According to DFT (PBEsol), ScGaAl2N4 (space group P3m1) has an elastic constant C13 of 114.1 GPa, an elastic constant C33 of 290.9 GPa, an elastic constant C44 of 50.93 GPa, a Poisson's ratio (Hill average) of 0.319, a longitudinal speed of sound in a polycrystal of 8.303 km/s and a transverse speed of sound in a polycrystal of 4.285 km/s.
At the DFT (PBEsol) level, YGaO3 (space group P6_3/mmc, #194) shows an elastic constant C13 of 145.6 GPa, an elastic constant C33 of 262.5 GPa, an elastic constant C44 of 99.50 GPa, a Poisson's ratio (Hill average) of 0.316, a longitudinal speed of sound in a polycrystal of 7.166 km/s and a transverse speed of sound in a polycrystal of 3.716 km/s.
At the DFT (PBE) level, TaWC2 (space group P4/mmm) (on the lattice of TaNbC2) shows an elastic constant C13 of 110.8 GPa, an elastic constant C33 of 666.4 GPa, an elastic constant C44 of 154.9 GPa, a Poisson's ratio (Hill average) of 0.242, a longitudinal speed of sound in a polycrystal of 6.150 km/s and a transverse speed of sound in a polycrystal of 3.590 km/s.
According to PBE+D3(BJ), BiSbSe2Te (space group R3m, #160) has an elastic constant C13 of 26.71 GPa, an elastic constant C33 of 49.21 GPa, an elastic constant C44 of 31.15 GPa and a Poisson's ratio (Hill average) of 0.242.
At the DFT (PBEsol) level, YAlN2 (space group P4/mmm, #123) shows an elastic constant C13 of 101.2 GPa, an elastic constant C33 of 365.0 GPa and an elastic constant C44 of 147.6 GPa.
At the optB88-vdW level, 2H-WSe2 (space group P6_3/mmc, #194) shows an elastic constant C13 of 11.72 GPa, an elastic constant C33 of 46.55 GPa, an elastic constant C44 of 12.42 GPa and a Poisson's ratio (Hill average) of 0.228. In experiments on WSe2 (2H, P63/mmc), the C33 is 52.1 GPa (few layers, 300 K, Raman spectroscopy with linear chain analysis) and the C44 is 18.6 GPa (few layers, 300 K, Raman spectroscopy with linear chain analysis).
According to DFT (PBE), ZrTaN2 (space group P-3m1, #164) has an elastic constant C13 of 140.5 GPa, an elastic constant C33 of 604.2 GPa, an elastic constant C44 of 167.3 GPa, a Poisson's ratio (Hill average) of 0.225, a longitudinal speed of sound in a polycrystal of 6.882 km/s and a transverse speed of sound in a polycrystal of 4.101 km/s.
At the vdW-DF level, Mg2AsI (space group R3m) shows an elastic constant C13 of 9.50 GPa, an elastic constant C33 of 29.08 GPa, an elastic constant C44 of 2.98 GPa, a Poisson's ratio (Hill average) of 0.351, a longitudinal speed of sound in a polycrystal of 3.302 km/s and a transverse speed of sound in a polycrystal of 1.584 km/s.
According to DFT-LDA, ordered AlAs0.5Sb0.5 (space group P-4m2, #115) has an elastic constant C13 of 48.61 GPa, an elastic constant C33 of 95.30 GPa, an elastic constant C44 of 43.76 GPa, a Poisson's ratio (Hill average) of 0.273, a Vickers hardness (empirical estimate) of 5.191 GPa and a longitudinal speed of sound in a polycrystal of 5.199 km/s.
At the DFT (PBEsol) level, Ga3PAs2 (space group P3m1) shows an elastic constant C13 of 34.95 GPa, an elastic constant C33 of 152.9 GPa, an elastic constant C44 of 41.10 GPa, a Poisson's ratio (Hill average) of 0.241, a Vickers hardness (empirical estimate) of 6.994 GPa and a longitudinal speed of sound in a polycrystal of 5.234 km/s.
At the r2SCAN+D3(BJ) level, Ga2AlSb3 (space group I-4m2, #119) shows an elastic constant C13 of 41.26 GPa, an elastic constant C33 of 88.76 GPa, an elastic constant C44 of 43.47 GPa, a Poisson's ratio (Hill average) of 0.249, a Vickers hardness (empirical estimate) of 5.226 GPa and a longitudinal speed of sound in a polycrystal of 4.477 km/s.
According to DFT (PBE), Al5P3As2 (space group I-4m2) has an elastic constant C13 of 56.08 GPa, an elastic constant C33 of 115.9 GPa, an elastic constant C44 of 56.50 GPa, a Poisson's ratio (Hill average) of 0.258, a Vickers hardness (empirical estimate) of 6.660 GPa and a longitudinal speed of sound in a polycrystal of 6.869 km/s.